Computed values

PtCo₂RuAl₄ (I4/mmm) by r2SCAN -> formation energy -0.75 eV per atom
NiRhF6 (P312) by HSE06 (remark: doubtful: it includes the strain energy of another functional's geometry) -> formation energy -1.92 eV per atom
Sc3AgIn2 (P-3m1) by HSE06 (remark: doubtful: it includes the strain energy of another functional's geometry) -> formation energy -0.45 eV per atom
CaCu₄P₂ (P4₂/mnm) by PBEsol -> formation energy -0.50 eV per atom
Ru₆Pt (C2/m) by vdW-DF3-opt2 (remark: doubtful: it includes the strain energy of another functional's geometry) -> formation energy 0.08 eV per atom
TaRh₃ (R3̄m) by r2SCAN -> formation energy -0.63 eV per atom
BaCuO₄ (P1̄) by AM05 (remark: doubtful: it includes the strain energy of another functional's geometry) -> formation energy -1.12 eV per atom
Ba₂UMnS₅O (I4mm) by SOGGA -> formation energy -1.70 eV per atom
TaMo₂Se₆ (Cm) by rev-vdW-DF2 -> formation energy -0.72 eV per atom
BaPb₂ (Pnma) by r2SCAN -> formation energy -0.63 eV per atom
Ta₂W₃S₁₀ (Cm) by r2SCAN (remark: doubtful: it includes the strain energy of another functional's geometry) -> formation energy -1.03 eV per atom
Pb₂ZrSnO₆ (R3) by PBEsol -> formation energy -2.06 eV per atom
CdHg4SeTe4 (Imm2) by r²SCAN+SOC (remark: doubtful: it includes the strain energy of another functional's geometry) -> formation energy -0.30 eV per atom
Sc3Au2Al3Zn (Cm) by BLYP (remark: doubtful: it includes the strain energy of another functional's geometry) -> formation energy -0.65 eV per atom
RuS (P4/nmm) by r²SCAN+D3(BJ) -> formation energy -0.48 eV per atom
CaGeO₃ wollastonite by MACE-MPA-0 (machine-learned potential) -> formation energy -2.49 eV per atom [experiment: formation enthalpy = -1280 kJ/mol (298 K, thermochemical tables)]
TaWCr₂ (P4/mmm) by r2SCAN -> formation energy 0.10 eV per atom
InAsS3 (Immm) by HSE06 -> formation energy -0.07 eV per atom
ordered AgAlSe₁.₅Te₀.₅ (C2) by r2SCAN -> formation energy -0.66 eV per atom
BaIrNiAs2 (I-4m2) by OFR2 (remark: doubtful: it includes the strain energy of another functional's geometry) -> formation energy -0.66 eV per atom
LaBiO2Te (I4mm) by MACE-MPA-0 (machine-learned potential) -> formation energy -2.08 eV per atom
HfZrNbS6 (P312), sheet, 1 layer by r2SCAN (remark: doubtful: it includes the strain energy of another functional's geometry) -> formation energy -1.55 eV per atom
Pb3Sn2Se5 (Immm) by GAM (remark: doubtful: it includes the strain energy of another functional's geometry) -> formation energy -0.35 eV per atom
ordered Mg₀.₅Zn₀.₅VO₃ (Amm2) by r2SCAN -> formation energy -2.56 eV per atom